DFT results

Task: estimate the r2SCAN meta-GGA result for Li3Ni2CoO6 (C2, monoclinic).
Answer: volume 8.2 Å³ per atom

Task: estimate the r2SCAN meta-GGA result for K3RuO4 (I-42m, tetragonal).
Answer: magnetic moment 0.00 μ_B/atom

Task: estimate the DFT (PBE) result for HfTa2O7 (Ima2, orthorhombic).
Answer: ρ 8.61 g/cm³, E_hull (compound itself excluded from the hull) 36 meV atom⁻¹ and cohesive energy (E_coh) 7.44 eV per atom

Task: estimate the r2SCAN meta-GGA result for EuIrGa (Pnma).
Answer: K_0 103 GPa

Q: What does DFT (PBE) give for Ti3Be3Al (Cmcm, orthorhombic)?
A: The magnetic moment is 0.00 μ_B/atom.

Q: What does r2SCAN meta-GGA give for PmMg12Bi9 (Immm, orthorhombic) (remark: 4f moments left out)?
A: The magnetic moment is 0.00 μ_B/atom.

Task: estimate the r2SCAN meta-GGA result for LuIr(BO3)2 (R-3, rhombohedral).
Answer: ρ 7.85 g/cm³, E_hull (compound itself excluded from the hull) 87 meV atom⁻¹ and cohesive energy (E_coh) 6.53 eV per atom

Q: What does r2SCAN meta-GGA give for Ir2TiGa (I4/mmm, tetragonal)?
A: The formation enthalpy is -0.78 eV per atom.

Q: What does DFT (PBE) give for 3R-NbSe2 (R3m, rhombohedral)?
A: The volume is 24.3 Å³ per atom.
As measured, it has a volume of 21.62 Å³/atom (diffraction).

Q: What does DFT (PBEsol) give for CeMgF6 (Fm-3m, cubic)?
A: The volume is 17.8 Å³ per atom.

Q: What does r2SCAN meta-GGA give for Li2MnO2 (Immm, orthorhombic)?
A: The volume is 9.8 Å³ per atom.
In experiments on Li2MnO2 (P-3m1), the volume is 9.38 Å³/atom (diffraction).

Task: estimate the r2SCAN+U result for Sr2Co2O5 (Pmmm, orthorhombic).
Answer: site magnetic moment (max.) 2.75 μ_B and saturation magnetic polarisation J_s 0.00 T
Experiment gives SrCoO2.5 (Ima2) an ordered moment of 3.12 μB (for Co, give or take 0.13, the larger of two, on the octahedral site, at 10 K, by neutron diffraction, on a powder).

Task: estimate the PBEsol+DMFT at 600 K, paramagnetic result for VOBr2 (Imm2, orthorhombic) (double counting: following, kelvin: 600).
Answer: paramagnetic DFT+DMFT gap 0.6 eV, DMFT long-time local moment along one axis in the paramagnetic state, maximum over sites 1.1 μ_B and maximum DMFT instantaneous local moment √⟨m_z²⟩ 1.70 μ_B

Q: What does r2SCAN+U give for Ba2FeSbO6 (Cmmm)?
A: The site magnetic moment (max.) is 3.92 μ_B, the saturation magnetic polarisation J_s is 0.00 T and the FM stabilisation energy against the most favourable competing order is -172 meV per magnetic atom.

Q: What does r2SCAN+rVV10 give for Rb2P3 (Fmmm, orthorhombic)?
A: The formation enthalpy is -0.57 eV per atom.

Q: What does r2SCAN meta-GGA give for PmHO (R-3m, rhombohedral)?
A: The formation enthalpy is -2.40 eV per atom.

Task: estimate the r2SCAN meta-GGA result for LaPtP (P63/mmc).
Answer: theoretical E_g 0.00 eV

Task: estimate the r2SCAN meta-GGA result for TaFeGe (P4/nmm).
Answer: K_0 192 GPa

Task: estimate the r2SCAN+U result for Cs2Ge2O5 (I2_13, cubic).
Answer: ρ 4.40 g/cm³

Task: estimate the r2SCAN+rVV10 result for Fe(IO3)3 (R-3, rhombohedral).
Answer: ρ 5.32 g/cm³ and cohesive energy (E_coh) 3.29 eV per atom
Experimentally, Fe(IO3)3 (phase not stated) has a density of 4.8 g/cm³ (293 K).

Task: estimate the r2SCAN meta-GGA result for Rb5In4I9 (I4/mmm).
Answer: ρ 3.97 g/cm³, E_hull (compound itself excluded from the hull) 26 meV atom⁻¹ and cohesive energy (E_coh) 2.54 eV per atom

Q: What does r2SCAN meta-GGA give for ScHf4N5 (I4/m)?
A: The formation enthalpy is -1.99 eV per atom.

Q: What does HSE06 hybrid DFT give for SrBe2Sb2 (P-3m1)?
A: The theoretical smallest direct gap is 1.41 eV.

Task: estimate the DFT (PBE) result for LiReO4 (Cm, monoclinic).
Answer: formation enthalpy -1.91 eV per atom
In the lab, LiReO4 (phase not stated) shows a formation enthalpy of -253.4 kcal/mol (298 K).

Task: estimate the r2SCAN meta-GGA result for Ce2FeReN6 (P2_1/c, monoclinic).
Answer: magnetic moment 0.22 μ_B/atom

Q: What does r2SCAN+rVV10 give for TlY5Se8 (I-4)?
A: The formation enthalpy is -1.96 eV per atom.

Task: estimate the r2SCAN meta-GGA result for Sc2CoGe2 (C2/m, monoclinic).
Answer: modulus of elasticity in shear 69 GPa and Young's modulus (Y) 171 GPa

Q: What does r2SCAN meta-GGA give for CrVBO4 (Pnma, orthorhombic)?
A: The ρ is 4.67 g/cm³, the E_hull (compound itself excluded from the hull) is 32 meV atom⁻¹ and the cohesive energy (E_coh) is 6.13 eV per atom.

Q: What does r2SCAN meta-GGA give for RhVO4 (Cmm2, orthorhombic) (species: H2)?
A: The −ΔE_rxn for H2 uptake is 2.06 eV per molecule and the relative mass taken up as H2 in the first step is 0.42 %.

Task: estimate the DFT (PBE) result for TiMn2Ge2 (I4/mmm, tetragonal).
Answer: volume 14.9 Å³ per atom

Task: estimate the r2SCAN meta-GGA result for KSi (P-43n, cubic).
Answer: ρ 1.78 g/cm³, E_hull (compound itself excluded from the hull) -124 meV atom⁻¹ and cohesive energy (E_coh) 2.90 eV per atom

Task: estimate the HSE06 hybrid DFT result for PtF4 (Fdd2, orthorhombic).
Answer: theoretical smallest direct gap 3.49 eV